DFT results

formula & space group & case & experiment & method & remark & highest zone-center phonon [cm-1] \\
\hline
V2NP & R-3m, No. 166 & - & - & PET-OMat-S (machine-learned potential) & without LO-TO splitting & 602 \\
WSSe & - & sheet & - & GFN1-xTB (tight binding) & without LO-TO splitting & 411 \\
TiCrN2 & P-6m2 & - & - & SevenNet-l3i5 (machine-learned potential) & without LO-TO splitting & 520 \\
GeSiO4 & I-4m2 & - & - & rigid-ion Morse (force field) & without LO-TO splitting & 880 \\
BiCa6SiN2 & Fm-3m, No. 225 & - & - & r²SCAN & without LO-TO splitting & 418 \\
Cu3Co2 & R-3m, No. 166 & - & - & SevenNet-l3i5 (machine-learned potential) & without LO-TO splitting & 328 \\
MgGeV2O8 & Amm2, No. 38 & - & - & PET-OMat-S (machine-learned potential) & without LO-TO splitting & 878 \\
ordered Ta0.25Nb0.75Sb & C2, No. 5 & - & - & MACE-MPA-0 (machine-learned potential) & without LO-TO splitting & 223 \\
MoTaHf2Si4 & Pmm2, No. 25 & - & - & SevenNet-l3i5 (machine-learned potential) & doubtful: it relaxed to a cell whose proportions differ from the given one's by over 8%; without LO-TO splitting & 400 \\
gupeiite (Fe3Si) & - & - & - & PBE & without LO-TO splitting & 333 \\
Al2Mo & P4/mmm, No. 123 & (001) plane strained biaxially by -1.5% & - & r²SCAN & without LO-TO splitting & 400 \\
HfS3 & P2_1/m, No. 11 & (001) plane strained biaxially by +4.5% & unstrained HfS3 (monoclinic P2_1/m, P21/m): highest zone-centre phonon 524 cm⁻¹ (single crystal, 300 K, Raman) & PBE+D3(BJ) & without LO-TO splitting & 518 \\
3R-InCuO2 & - & (0001) plane strained biaxially by +0.75% & unstrained InCuO2 (3-layer polytype, R-3m): highest zone-centre phonon 678 cm⁻¹ (powder, Raman) & r²SCAN & without LO-TO splitting & 669 \\
ZnMg2O3 & C2/m, No. 12 & (001) plane strained biaxially by -3% & - & PBEsol & without LO-TO splitting & 605 \\
ZrFe2BaO6 & P4/mmm, No. 123 & - & - & MACE-MPA-0 (machine-learned potential) & without LO-TO splitting & 617 \\
ZnTe & F-43m, No. 216 & - & highest zone-centre phonon 177 cm⁻¹ (zinc blende, single crystal, 300 K, off-resonance Raman) & PBEsol & without LO-TO splitting & 181 \\